formula	symmetry	observed	method	result
O4SiZn2-I	-	volume = 12.52 Å³/atom (diffraction)	first-order quasi-harmonic phonons in HSE06 (with r²SCAN's k-mesh correction)	volume at 300 K with vibrations by HSE06 12.61 Å³ per atom; share of the positive part of the expansion at 300 K that modes with a negative Grüneisen parameter cancel, by HSE06 59 %
CaAs2O6	P-31m	-	first-order quasi-harmonic phonons in HSE06 (with r²SCAN's k-mesh correction)	volume at 300 K with vibrations by HSE06 11.59 Å³ per atom; share of the positive part of the expansion at 300 K that modes with a negative Grüneisen parameter cancel, by HSE06 1 %; thermal expansion along a at 300 K by HSE06 5.0 10⁻⁶/K; thermal expansion along b at 300 K by HSE06 5.0 10⁻⁶/K; thermal expansion along c at 300 K by HSE06 8.9 10⁻⁶/K; lowest thermal expansion in any direction at 300 K by HSE06 5.0 10⁻⁶/K
MgO4SiZn	R3	-	first-order quasi-harmonic phonons in HSE06 (with r²SCAN's k-mesh correction)	volume at 300 K with vibrations by HSE06 12.59 Å³ per atom; share of the positive part of the expansion at 300 K that modes with a negative Grüneisen parameter cancel, by HSE06 58 %
anatase HfO2	I41/amd	HfO2 (P21/c): volume = 11.53 Å³/atom (diffraction)	first-order quasi-harmonic phonons in HSE06 (with r²SCAN's k-mesh correction)	volume at 300 K with vibrations by HSE06 14.11 Å³ per atom; share of the positive part of the expansion at 300 K that modes with a negative Grüneisen parameter cancel, by HSE06 40 %